Formula, Symmetry, Functional, Remark, Result, experimental value
Cd2AsI, P3m1, PET-OMAD-S+D3(BJ) (machine-learned potential), -, shear modulus (Hill average) 6.96 GPa; Young's modulus (Hill average) 19.50 GPa; elastic constant C11 70.22 GPa; elastic constant C12 42.47 GPa; elastic constant C13 10.19 GPa; elastic constant C33 47.69 GPa, -
O4 Si1 Ti1, F-43m, MACE-MPA-0 (machine-learned potential), -, shear modulus (Hill average) 26.73 GPa; Young's modulus (Hill average) 73.93 GPa; elastic constant C11 127.2 GPa; elastic constant C12 94.16 GPa; elastic constant C44 36.91 GPa; Poisson's ratio (Hill average) 0.383, -
As1 Br1 Ca2, P-6m2, PET-OMat-S (machine-learned potential), -, shear modulus (Hill average) 8.20 GPa; Young's modulus (Hill average) 22.61 GPa; Poisson's ratio (Hill average) 0.378, -
CaMgPt3O8, R3m, SevenNet-0 (machine-learned potential), -, shear modulus (Hill average) 32.59 GPa; Young's modulus (Hill average) 89.46 GPa; elastic constant C11 204.1 GPa; elastic constant C12 118.0 GPa; elastic constant C13 74.67 GPa; elastic constant C33 144.6 GPa, -
PtS2, P-3m1, PBE+D3(BJ), -, shear modulus (Hill average) 49.33 GPa; Young's modulus (Hill average) 116.7 GPa; elastic constant C11 231.2 GPa; elastic constant C12 65.08 GPa; elastic constant C13 31.69 GPa; elastic constant C33 38.73 GPa, -
WSiC2, Pm, PET-MAD-S 1.6 (machine-learned potential), -, shear modulus (Hill average) 90.43 GPa; Young's modulus (Hill average) 240.5 GPa; Poisson's ratio (Hill average) 0.330; longitudinal speed of sound in a polycrystal 6.483 km/s; transverse speed of sound in a polycrystal 3.266 km/s; elastic Debye temperature 482.3 K, -
cubic SrF2, Fm-3m, PBEsol+D3(BJ), -, shear modulus (Hill average) 38.50 GPa; Young's modulus (Hill average) 100.3 GPa; elastic constant C11 141.5 GPa; elastic constant C12 55.88 GPa; elastic constant C44 35.86 GPa, "shear modulus 35 GPa (cubic, 293 K, polycrystal average from single-crystal data), Young's modulus 88 GPa (298 K), C11 123.5 GPa (fluorite, single crystal, 300 K, ultrasonic), C12 43.05 GPa (fluorite, single crystal, 300 K, ultrasonic), C44 31.7 GPa"
LiAg4Sb2, R-3m, PET-MAD-S 1.6 (machine-learned potential), -, shear modulus (Hill average) 8.30 GPa; Young's modulus (Hill average) 23.46 GPa; elastic constant C11 92.24 GPa; elastic constant C12 55.74 GPa; elastic constant C13 23.41 GPa; elastic constant C33 51.72 GPa, -
Hf1 O6 Pb1 Sr2, Fm-3m, MACE-MPA-0 (machine-learned potential), -, shear modulus (Hill average) 74.55 GPa; Young's modulus (Hill average) 190.6 GPa; elastic constant C11 271.3 GPa; elastic constant C12 79.67 GPa; elastic constant C44 62.98 GPa; Poisson's ratio (Hill average) 0.279, -
Se1 Te7 W4, P3m1, rVV10, -, shear modulus (Hill average) 29.44 GPa; Young's modulus (Hill average) 71.59 GPa; elastic constant C11 127.5 GPa; elastic constant C12 26.68 GPa; elastic constant C13 14.17 GPa, -
rock-salt CdS, Fm-3m, PBEsol, -, shear modulus (Hill average) 38.21 GPa; Young's modulus (Hill average) 99.74 GPa; elastic constant C11 145.2 GPa; elastic constant C12 55.35 GPa; elastic constant C44 34.28 GPa; Poisson's ratio (Hill average) 0.305, "CdS (P63mc): shear modulus 15 GPa; CdS (hexagonal, P63mc): Young's modulus 42 GPa (polycrystal, 293 K), Poisson's ratio 0.38 (293 K, polycrystal average from single-crystal data)"
Ag5 Br2 P1, R-3m, MACE-MPA-0 (machine-learned potential), -, shear modulus (Hill average) 3.93 GPa; Young's modulus (Hill average) 11.41 GPa; elastic constant C11 46.11 GPa; elastic constant C12 40.37 GPa; elastic constant C13 30.07 GPa; elastic constant C33 52.26 GPa, -
C1 V1 Zr2, P63/mmc, SevenNet-0 (machine-learned potential), -, shear modulus (Hill average) 31.94 GPa; Young's modulus (Hill average) 85.99 GPa; elastic constant C11 163.9 GPa; elastic constant C12 80.93 GPa; elastic constant C13 57.46 GPa; elastic constant C33 130.9 GPa, -
Cr1 O6 Pb2 Ti1, P4/mmm, SevenNet-0 (machine-learned potential), -, shear modulus (Hill average) 51.82 GPa; Young's modulus (Hill average) 139.6 GPa; elastic constant C11 195.2 GPa; elastic constant C12 138.2 GPa; elastic constant C13 127.8 GPa; elastic constant C33 192.7 GPa, -
Pb1 S2 Sn1, P4/mmm, LDA, doubtful, shear modulus (Hill average) 37.23 GPa; Young's modulus (Hill average) 93.75 GPa; elastic constant C11 112.1 GPa; elastic constant C12 66.52 GPa; elastic constant C13 15.36 GPa; elastic constant C33 164.9 GPa, -
Eu3 In4 Pd4, I-43m, MACE-MPA-0 (machine-learned potential), -, shear modulus (Hill average) 14.21 GPa; Young's modulus (Hill average) 39.63 GPa; elastic constant C11 75.70 GPa; elastic constant C12 56.26 GPa; elastic constant C44 18.32 GPa; Poisson's ratio (Hill average) 0.395, -